Simulation summary

Calculations on In<sub>5</sub>GaN<sub>2</sub>As<sub>4</sub> in Cm with r2SCAN yield a shortest As–neighbor distance in the first coordination shell of 2.533 Å and a d<sub>max</sub> from As to its first coordination shell of 2.811 Å. Calculations on Y<sub>6</sub>In<sub>3</sub>O<sub>2</sub> in I4/mmm (+0.8% biaxial strain in the (001) plane) with HSE06 yield a D(E) averaged from about 0.4 eV below to about 0.4 eV above E<sub>F</sub> of 0.379 states/eV per atom, a strain energy of 0.591 meV atom⁻¹ and an average of the two in-plane principal stresses (tension taken as positive) of 0.788 GPa. With BEEF-vdW, we obtain for CrPt3Te8 in C2/m (remark: doubtful: it includes the strain energy of another functional's geometry) a heat of formation of -0.3 eV/atom. With LAK, we obtain for HfZr<sub>3</sub>Co<sub>4</sub>Ni<sub>4</sub>In<sub>4</sub> in P-43m (remark: doubtful: it includes the strain energy of another functional's geometry) a heat of formation of -0.3 eV/atom. With SevenNet-l3i5 (machine-learned potential), we obtain for Co<sub>5</sub>Ni<sub>3</sub>Mn<sub>2</sub> in Amm2 a polycrystalline shear modulus in the Voigt-Reuss-Hill approximation of 91.39 GPa, an aggregate Young's modulus Y (VRH) of 238.9 GPa, a Voigt-Reuss-Hill Poisson ratio ν<sub>VRH</sub> of 0.307, a longitudinal sound speed in the polycrystalline material of 6.031 km/s, a shear sound speed (polycrystalline) of 3.184 km/s and an elastic-constant Debye temperature T<sub>D</sub> of 481.0 K. With r2SCAN, we obtain for HfTi3CrC5 in R3m (-0.75% biaxial strain in the (0001) plane) a volume per atom of 10 Å³ per atom. With HSE06, we obtain for eta-AuSn4 in Ccce a heat of formation of 0.0 eV/atom. Experiment gives AuSn4 (η, Aea2) a formation enthalpy of -38.7 kJ/mol (273 K). With rev-vdW-DF2, we obtain for AgTaI<sub>6</sub> in C2/m a volume per atom of 36 Å³ per atom. Calculations on TaHfW<sub>4</sub> in C2/m (on the lattice of TaNbW4) with r2SCAN yield a D(E) averaged from about 0.2 eV below to about 0.2 eV above E<sub>F</sub> of 0.590 states/eV per atom. With MS-B86bl, we obtain for NbZn2Sn in P4/mmm a D(E) averaged from about 0.2 eV below to about 0.2 eV above E<sub>F</sub> of 0.583 states/eV per atom and an average electron speed at the Fermi level of 5.061 10⁵ m/s. Calculations on HfZrMo<sub>2</sub>N<sub>4</sub> in P3m1 with PET-OMat-S (machine-learned potential) (remark: doubtful: it includes the strain energy of another functional's geometry) yield a heat of formation of -0.8 eV/atom. Calculations on Al<sub>5</sub>As<sub>4</sub>Bi in I-4 with r2SCAN yield a stiffness matrix element C13 of 50.09 GPa, a stiffness matrix element C33 of 106.0 GPa, a stiffness matrix element C44 of 52.54 GPa, a Voigt-Reuss-Hill Poisson ratio ν<sub>VRH</sub> of 0.253, a longitudinal sound speed in the polycrystalline material of 5.301 km/s and a shear sound speed (polycrystalline) of 3.051 km/s. Calculations on HfTa<sub>2</sub>VO<sub>8</sub> in C222 (at 9 GPa) with PBEsol yield a D(E) averaged from about 0.4 eV below to about 0.4 eV above E<sub>F</sub> of 0.295 states/eV per atom, a spin polarization around the Fermi energy of 73.23 % and a max. atomic spin moment m<sub>s</sub> of 2.046 μB. With r²SCAN+D3(BJ), we obtain for Zr<sub>2</sub>TiSe<sub>3</sub>Te<sub>3</sub> in P3m1 (at 4.5 GPa) a lattice parameter along the a axis of 3.710 Å, a unit cell dimension c of 18.27 Å, a crystal density of 6.480 g/cc, an average nearest-neighbor distance of 2.703 Å, a shortest Zr–neighbor distance in the first coordination shell of 2.644 Å and a d<sub>max</sub> from Zr to its first coordination shell of 2.858 Å. With PBEsol, we obtain for SiC in P3m1 (+2% uniaxial strain along [1-100], other dimensions held) a hole effective mass m<sub>h</sub>* harmonically averaged over directions of 0.551 m_0, an optical transition energy (median) of 7.057 eV, a strain energy of 6.247 meV atom⁻¹ and a uniaxial tensile stress (negative in compression) of 9.618 GPa. Measurements on unstrained SiC (phase not stated) find a hole mass of 1 m_e (mean value). With WC, we obtain for MgCr5S8 in F-43m (remark: doubtful: it includes the strain energy of another functional's geometry) a heat of formation of -0.9 eV/atom. With HSE06@PBE, we obtain for Ba<sub>2</sub>BiTaO<sub>6</sub> in R-3 a calculated band gap of 3.7 eV. When Ba2BiTaO6 (R-3) is measured, the band gap is 3.2 eV (film, 40 nm, optical absorption). With SevenNet-0 (machine-learned potential), we obtain for Ba6SnO8 in Fm-3m (on the lattice of Sr6SnO8) a bulk modulus of 160 GPa. With r2SCAN, we obtain for Al<sub>5</sub>Sb<sub>3</sub>Te<sub>3</sub> in Pmm2 (+0.5% biaxial strain in the (001) plane) a strain energy of 0.340 meV atom⁻¹ and an average of the two in-plane principal stresses (tension taken as positive) of 0.349 GPa. With revTPSS, we obtain for Ba2PtO2F2 in I4/mmm a D(E) averaged from about 0.2 eV below to about 0.2 eV above E<sub>F</sub> of 0.420 states/eV per atom. Calculations on Au2HgSiSe4 in I-42m with LDA yield a heat of formation of -0.1 eV/atom. Calculations on MgZn5S6 in C222 (-3% uniaxial strain along [001], other dimensions held) with PBEsol yield an electron effective mass of 0.19 m_0. Calculations on MnGeI<sub>4</sub> in C2/m with rVV10 yield a lowest zone-center optical phonon frequency (negative if imaginary) of 47.89 1/cm. With PBEsol, we obtain for Ru<sub>2</sub>Co<sub>2</sub>Al<sub>7</sub> in C2/m a heat of formation of -0.5 eV/atom. With HSE06+D3(BJ), we obtain for C3HClTe3 in P21/c (at 2 GPa) a calculated lowest direct band-gap energy E<sub>dir</sub> of 1.476 eV and a hole effective mass m<sub>h</sub>* harmonically averaged over directions of 1.212 m_0. With PET-OMat-S (machine-learned potential), we obtain for Co<sub>3</sub>PtCu<sub>4</sub> in P2/m a polycrystalline shear modulus in the Voigt-Reuss-Hill approximation of 66.84 GPa, an aggregate Young's modulus Y (VRH) of 176.6 GPa, a Voigt-Reuss-Hill Poisson ratio ν<sub>VRH</sub> of 0.321, a longitudinal sound speed in the polycrystalline material of 4.851 km/s, a shear sound speed (polycrystalline) of 2.491 km/s and an elastic-constant Debye temperature T<sub>D</sub> of 362.2 K. With rSCAN, we obtain for MgHgTe<sub>2</sub> in Pmn2<sub>1</sub> (-0.75% uniaxial strain along [010]) a calculated lowest direct band-gap energy E<sub>dir</sub> of 0.940 eV. Calculations on CaFePdSi2 in I-4m2 with PBEsol yield a D(E) averaged from about 0.2 eV below to about 0.2 eV above E<sub>F</sub> of 0.472 states/eV per atom. Calculations on Ni<sub>2</sub>GeSi in P2<sub>1</sub>/m (-1% biaxial strain in the (001) plane) with LAK yield a D(E) averaged from about 0.2 eV below to about 0.2 eV above E<sub>F</sub> of 0.275 states/eV per atom. With LDA, we obtain for MoRu<sub>6</sub>Co in Cmm2 a calculated band gap of 0.0 eV. Calculations on Fe2PtNiN (iron platinum nickel nitride) in P4/mmm (at 10 GPa) with r2SCAN yield a volume per atom of 11 Å³ per atom. Calculations on tetragonal TiIr with HSEsol yield a calculated band gap of 0.0 eV. Measurements on TiIr (phase not stated) find a band gap of 0 eV (a metal, no gap).